DFT results

1. Ca2AlIn3O8 in Pm: r2SCAN hole mass (harmonic mean over directions) 2.189 m_e, highest zone-centre vibration of the computed cell 682.2 cm⁻¹
2. Ni1 Pd1 Sn1 Ti1 in F-43m: PBEsol formation energy -0.53 eV/atom
3. BaAgO2 in Cmmm: HSE06 volume 16.7 Å³/atom
4. hcp Ti, +2.4% biaxial strain parallel to (10-10): vdW-DF lowest optical phonon at the zone centre (negative if imaginary) 125.8 cm⁻¹
5. Hf1 Sc1 Y1 in I4mm: optB88-vdW density of states within about 0.2 eV of the Fermi level 1.540 states/eV per atom, mean Fermi velocity 2.281 10⁵ m/s
6. S3 Y2 in C2/m, constrained to the Sc2S3 lattice: LAK calculated band gap 1.64 eV [experiment: unstrained S3 Y2 (monoclinic, P21/m): band gap = 2.58 eV]
7. Pt1 Si1 Ti1 in P63mc: HSE06 density of states within about 0.2 eV of the Fermi level 0.249 states/eV per atom, shear modulus (Hill average) 82.01 GPa, Young's modulus (Hill average) 213.4 GPa, elastic constant C11 337.0 GPa, elastic constant C12 171.2 GPa, elastic constant C13 111.3 GPa
8. Ba1 Cd1 Pb1 in P63/mmc: r2SCAN formation energy -0.61 eV/atom
9. Mo1 Nb2 Ta1 in Cmm2: MACE-MPA-0 (machine-learned potential) shear modulus (Hill average) 42.82 GPa, Young's modulus (Hill average) 120.2 GPa, Poisson's ratio (Hill average) 0.404, longitudinal speed of sound in a polycrystal 4.938 km/s, transverse speed of sound in a polycrystal 1.981 km/s, elastic Debye temperature 256.8 K
10. Mo1 Nb2 O8 in P1, ε_biax = +2.4% in the (001) plane, all other strains zero: SevenNet-l3i5 (machine-learned potential) energy relative to the unstrained cell 11.50 meV/atom, mean in-plane stress, positive in tension 4.770 GPa
11. Mn1 Ni1 P4 in P2/m: TM density of states within about 0.2 eV of the Fermi level 0.147 states/eV per atom
12. Cd2Sn2SeTe3 in R3m: HSE06 density of states within about 0.2 eV of the Fermi level 0.071 states/eV per atom
13. Ca2 In1 Pd1 in P4/mmm: r2SCAN volume 24.8 Å³/atom
14. ordered Cs0.5Rb0.5MgAs in P4mm: r2SCAN density 3.843 g/cm³, mean distance to the nearest neighbour 3.019 Å, lattice constant a 4.617 Å, lattice constant c 8.449 Å, mean distance from the As site to its 4 nearest neighbours 2.723 Å
15. Al5 B1 N6 in P31m: PBEsol (remark: without LO-TO splitting) highest zone-center phonon 815 cm-1
16. Be6 O1 S5 in P31m, -0.8% biaxial strain parallel to (0001): PET-MAD-S 1.6 (machine-learned potential) energy relative to the unstrained cell 1.338 meV/atom, mean in-plane stress, positive in tension -2.128 GPa
17. N3 P3 Rb2 in Fmmm: BEEF-vdW electron effective mass 0.69 m_e
18. Zr3MoPt2Si3 in Amm2: HSE06 formation energy -1.14 eV/atom
19. Lu1 O8 P1 Sb1 Y1 in I-4m2: r2SCAN formation energy -2.84 eV/atom
20. ordered Ba2Si0.5Ge0.5S2Se2 in Pm, +1.5% uniaxial deformation along [010], cell otherwise fixed: DD-RSH-CAM calculated smallest direct gap 3.908 eV
21. scheelite-type ScVO4 in I41/a, +2% biaxial strain in the (110) plane, other dimensions held: PBEsol static dielectric constant 26.7
22. Mn1 Si2 in I4/mcm: HSE06 volume 12.1 Å³/atom
23. Pt1 Sn8 Zn3 in Pm-3m: PBEsol formation energy -0.06 eV/atom
24. TiO2-II: LDA volume 9.9 Å³/atom [experiment: TiO2 (P42/mnm): volume = 10.40 Å³/atom (diffraction)]